Computed values

CeLu (space group R-3m) by r2SCAN meta-GGA => ρ 9.22 g cm⁻³, E_hull (compound itself excluded from the hull) 35 meV per atom, cohesive energy per atom 4.12 eV atom⁻¹, density of states at the Fermi level 1.43 per eV per atom
orthorhombic manganese diselenide (space group Pnnm, #58) by r²SCAN+rVV10 => ρ 5.39 g cm⁻³, E_hull (compound itself excluded from the hull) 82 meV per atom, cohesive energy per atom 3.56 eV atom⁻¹
tetragonal LiYO2 (space group I41/amd, #141) by DD-r²SCANH with spin-orbit coupling => offset of the lowest direct gap above the band gap computed with DD-r²SCANH 0.01 eV
orthorhombic AgMg2AlS4 (space group Pmn21, #31) by r2SCAN meta-GGA => average volume per atom 22 Å3/atom
tetragonal MgZn2BeTe4 (space group I-4, #82) by r²SCAN+rVV10 => total magnetic moment per atom 0.0 μB per atom
monoclinic ordered YGa0.5Al3.5 (space group C2/m, #12) by r2SCAN meta-GGA => total magnetic moment per atom 0.0 μB per atom
Ti6FeSb2 (space group Fm-3m) by DFT (PBE) => formation enthalpy -0.2 eV atom⁻¹
trigonal yttrium oxyselenide (space group P-3m1, #164) by HSE06 hybrid DFT => calculated electronic band gap 3.2 eV
imiterite Ag2HgS2 by HSE06 hybrid DFT => calculated lowest direct bandgap 1.45 eV
rhombohedral BiInSe3 (space group R3m, #160) by optB86b-vdW => ρ 6.84 g cm⁻³, E_hull (compound itself excluded from the hull) -2 meV per atom
tetragonal Li5Mn2P4 (space group I-4, #82) by r2SCAN meta-GGA => total magnetic moment per atom 0.6 μB per atom
Ni8Zn (space group I4/mmm) by r2SCAN meta-GGA => formation enthalpy 0.0 eV atom⁻¹
WTeO5 (space group P21) by r2SCAN meta-GGA => average volume per atom 16 Å3/atom
rhombohedral NiCrO3 (space group R3c, #161) by r²SCAN+U => average volume per atom 9 Å3/atom
orthorhombic BaFe2O2S2 (space group Pmna, #53) by r2SCAN meta-GGA => ρ 4.11 g cm⁻³, E_hull (compound itself excluded from the hull) -36 meV per atom, cohesive energy per atom 4.99 eV atom⁻¹
zabuyelite (dilithium carbonate) (space group C2/c, #15) by PBE0 => calculated lowest direct bandgap 8.21 eV, ρ 2.09 g cm⁻³, E_hull (compound itself excluded from the hull) -235 meV per atom; vs experiment: optical gap 7.5 eV (roughly, between 7.1 and 7.6 eV by the onset's assumed shape, at 295 K, by reflection electron energy loss spectroscopy), density 2.11 g/cm³ (273 K)
hexagonal MoFeP2 (space group P63/mmc, #194) by r2SCAN meta-GGA => maximum local magnetic moment 1.81 μB, magnetic polarization J 0.00 T, magnitude of the spin polarisation P at the Fermi energy 0.0 %, energy gain of the FM state over the most stable alternative spin configuration -10 meV per magnetic atom
K2RuO3 (space group Cmcm) by r2SCAN meta-GGA => formation enthalpy -1.4 eV atom⁻¹
orthorhombic W2CoNiSi2 (space group Ama2, #40), no spin by r2SCAN meta-GGA => ρ 12.43 g cm⁻³, cohesive energy per atom 6.17 eV atom⁻¹, density of states at the Fermi level 0.755 per eV per atom
trigonal lithium zirconium nitride (space group P-3m1, #164) by DFT (PBE) => total magnetic moment per atom 0.0 μB per atom
GdCu2 (space group Imma) by r²SCAN+rVV10 => ρ 8.93 g cm⁻³, E_hull (compound itself excluded from the hull) -16 meV per atom, cohesive energy per atom 4.38 eV atom⁻¹, density of states at the Fermi level 0.65 per eV per atom
monoclinic ordered PdI2.5Br0.5 (space group Cc, #9) by r²SCAN+rVV10 => total magnetic moment per atom 0.0 μB per atom
rhombohedral MnMo2Cl12 (space group R-3, #148) by r²SCAN+U+rVV10 => total magnetic moment per atom 0.0 μB per atom
BaTiN2 (space group I-42d) by HSEsol => calculated electronic band gap 2.7 eV
rhombohedral LuMn5Bi6 (space group R-3m, #166) by r2SCAN meta-GGA => average volume per atom 25 Å3/atom
rhombohedral Ce3N4 (space group R-3m, #166) by r2SCAN meta-GGA => average volume per atom 15 Å3/atom
orthorhombic KLaTc2O6 (space group Pmma, #51), transition: Néel by PBE force theorem => Curie-Weiss temperature ΘCW from force-theorem exchange parameters -726 K, force-theorem magnon bandwidth 348 meV, force-theorem magnon velocity 91.2 km/s
orthorhombic CaC2O4Cl2 (space group Fdd2, #43) by DFT (PBE) => ρ 1.65 g cm⁻³, E_hull (compound itself excluded from the hull) 57 meV per atom, cohesive energy per atom 5.32 eV atom⁻¹
orthorhombic Ni2PdP (space group Cmcm, #63) by r2SCAN meta-GGA => bulk elastic modulus 202 GPa
Ba3FeO5 (space group Ibam) by r2SCAN meta-GGA => average volume per atom 17 Å3/atom
scheelite-type yttrium vanadate by r2SCAN meta-GGA => bulk elastic modulus 156 GPa; vs experiment: bulk modulus 138 GPa (powder, high-pressure XRD)
RbCuSe (space group P4/nmm) by r2SCAN meta-GGA => average volume per atom 25 Å3/atom